* Cr2Ru5Rh5 [P4mm], P4mm ordering, 62% unlike pairs: DFT (PBEsol) volume 13.1 Å³ per atom
* VWO4 [Pmc21]: DFT (PBEsol) volume 11.3 Å³ per atom
* ZrPd2O6 [P-31m]: MS2 volume 11.3 Å³ per atom
* BaCa5O6 [C2/m], +1.5% (001) biaxial strain: DFT (r2SCAN) volume 15.4 Å³ per atom
* IrNi7Ge4 [P-3m1]: DFT (r2SCAN) volume 11.8 Å³ per atom
* SrMoS4 [I41/amd], +4.5% (001) biaxial strain: DFT (r2SCAN) volume 31.3 Å³ per atom
* VPt3 [Pm-3m], +3% biaxial strain in the (001) plane: MEAM (force field) volume 14.9 Å³ per atom; vs lab value: unstrained VPt3 (Pm-3m): volume = 14.59 Å³/atom (diffraction)
* filled beta-cristobalite-type CsTaN2: DFT (r2SCAN) volume 22.0 Å³ per atom
* TaMoCo5Pt [P4/mmm]: r²SCAN+rVV10 volume 12.1 Å³ per atom
* Fe12Al3Ga [Imm2], treated as non-magnetic: DFT (PBEsol) volume 10.8 Å³ per atom
* Al7N3P3As [Imm2]: DFT (r2SCAN) volume 15.7 Å³ per atom
* Ca2AlSbO6 [Fm-3m]: MACE-MPA-0 (machine-learned potential) volume 11.6 Å³ per atom